TaW2Si2C5 in P3m1
functional: DFT (r2SCAN)
volume per atom: 12.1 A^3/atom

Al2MgO4 spinel
functional: DFT (r2SCAN)
remark: without LO-TO splitting
highest-frequency Γ mode without LO–TO splitting: 776 cm⁻¹
experimental value: highest zone-centre phonon 782 cm⁻¹ (cubic spinel, single crystal, Raman spectroscopy)

Rh2AlSc in Fm-3m, in the unit cell of ScZrRh2
functional: hybrid DFT (HSE06)
remark: without LO-TO splitting
highest-frequency Γ mode without LO–TO splitting: 231 cm⁻¹

PCl3 in P63, at 1 GPa
functional: PBEsol+D3(BJ)
theoretical min. direct gap: 3.263 eV

orthorhombic InYO3, at 6 GPa
functional: DFT (PBEsol)
lowest zone-centre optic mode frequency (negative when imaginary): -35.30 cm⁻¹
mean high-frequency relative permittivity: 4.622
directionally averaged long-wavelength refractive index: 2.150

Mg4SSe2Te in P-4m2, uniaxial strain ε = -1.6% along [110]
functional: DFT (r2SCAN)
unit-cell edge length a: 4.245 Å
c: 11.96 Å
mass per unit volume: 3.197 g/cm3
mean NN distance: 2.566 Å
minimum first-shell distance around Se: 2.577 Å
maximum first-shell bond length around selenium: 2.585 Å

Sn2HfSiO8 in I-4m2
functional: PET-OMat-S (machine-learned potential)
remark: without LO-TO splitting
highest-frequency Γ mode without LO–TO splitting: 908 cm⁻¹

SrCaMg4Al2Sn2 in Amm2
functional: r²SCAN+D3(BJ)
remark: doubtful: it includes the strain energy of another functional's geometry
formation enthalpy: -0.34 eV/atom

zinc-blende InSb in F-43m
functional: SCAN
volume per atom: 34.5 A^3/atom
experimental value: volume 33.98 Å³/atom (diffraction)

NiPd2Sc3 in P4/mmm
functional: MACE-MPA-0 (machine-learned potential)
Voigt–Reuss–Hill shear modulus: 38.93 GPa
Young's modulus (Voigt–Reuss–Hill average): 103.9 GPa
C11: 150.5 GPa
C12: 77.99 GPa
C13: 82.35 GPa
C33: 153.2 GPa

double perovskite YNaCs2Cl6
functional: DFT (r2SCAN)
theoretical Eg: 5.65 eV

Y3Al2InN6 in C2/m, on the lattice of Y3Sc2InN6
functional: TM
theoretical Eg: 1.16 eV

PtMoNb2 in Fm-3m
functional: SevenNet-l3i5 (machine-learned potential)
bulk modulus B0: 215 GPa

CuBC4N4 in P-43m, under biaxial strain of -2.4% in the (001) plane, other dimensions fixed
functional: DFT (PBEsol)
lowest zone-centre optic mode frequency (negative when imaginary): 40.85 cm⁻¹
mean high-frequency relative permittivity: 3.380
directionally averaged long-wavelength refractive index: 1.839
extraordinary minus ordinary refractive index: 0.019

ScZrAl4 in F-43m
functional: MS1
near-Fermi-level density of states (DOS, window half-width ≈ 0.2 eV): 0.378 states/eV per atom

BaSr2Sb2 in P-3m1
functional: DFT (PBEsol)
elastic-constant Debye temperature TD: 172.8 K